[Stillinger-Weber (force field)] HgZnSTe [P3m1], at 1.5 GPa (remark: without LO-TO splitting): highest-frequency Γ mode without LO–TO splitting = 423 cm^-1
[MACE-MPA-0 (machine-learned potential)] InAlNSb [P3m1] (remark: without LO-TO splitting): highest-frequency Γ mode without LO–TO splitting = 606 cm^-1
[Tersoff (force field)] alpha-quartz SiO2, biaxially strained by +0.75% in the (0001) plane (remark: without LO-TO splitting): highest-frequency Γ mode without LO–TO splitting = 1224 cm^-1; vs experiment: unstrained SiO2 (P3221): highest zone-centre phonon = 1157 cm⁻¹ (1.5 K, infrared reflectivity fit)
[DFT (PBE)] CuI, sheet (remark: without LO-TO splitting): highest-frequency Γ mode without LO–TO splitting = 161 cm^-1
[GFN1-xTB (tight binding)] Si5C4Sn [R3m] (remark: without LO-TO splitting): highest-frequency Γ mode without LO–TO splitting = 804 cm^-1
[PET-OMat-S (machine-learned potential)] Pb2STe [P3m1] (remark: without LO-TO splitting): highest-frequency Γ mode without LO–TO splitting = 184 cm^-1
[PET-OMat-S (machine-learned potential)] InGaAsSb [R3m], at 4 GPa (remark: without LO-TO splitting): highest-frequency Γ mode without LO–TO splitting = 252 cm^-1
[PET-OMAD-S (machine-learned potential)] InGaSeTe [P4/mmm] (remark: without LO-TO splitting): highest-frequency Γ mode without LO–TO splitting = 170 cm^-1
[PET-OMat-S (machine-learned potential)] TaS2, sheet, +3% biaxial strain in its plane (remark: without LO-TO splitting): highest-frequency Γ mode without LO–TO splitting = 333 cm^-1
[MACE-MPA-0 (machine-learned potential)] TiWNbCo9 [P4mm] (remark: without LO-TO splitting): highest-frequency Γ mode without LO–TO splitting = 276 cm^-1
[DFT-LDA] wurtzite BN, biaxially strained by +1% in the (0001) plane (remark: without LO-TO splitting): highest-frequency Γ mode without LO–TO splitting = 1123 cm^-1; vs experiment: unstrained BN (hexagonal, AA' stacking, P63/mmc): highest zone-centre phonon = 1366 cm⁻¹ (Raman spectroscopy)
[rVV10] alpha-SnO [P4/nmm], +1% biaxial strain in the (001) plane (remark: without LO-TO splitting): highest-frequency Γ mode without LO–TO splitting = 412 cm^-1
[r2SCAN meta-GGA] TiIn [P4/mmm] (remark: without LO-TO splitting): highest-frequency Γ mode without LO–TO splitting = 236 cm^-1
[PET-OMat-S+D3(BJ) (machine-learned potential)] ZrTi3N4Cl4 [Cmm2] (remark: without LO-TO splitting): highest-frequency Γ mode without LO–TO splitting = 801 cm^-1
[PET-OMAD-S (machine-learned potential)] Ga3AsSb2 [Imm2] (remark: without LO-TO splitting): highest-frequency Γ mode without LO–TO splitting = 246 cm^-1
[DFT-LDA] MgO [P4/nmm] (remark: without LO-TO splitting): highest-frequency Γ mode without LO–TO splitting = 681 cm^-1; vs experiment: MgO (rocksalt, Fm-3m): highest zone-centre phonon = 401 cm⁻¹ (powder, IR absorption)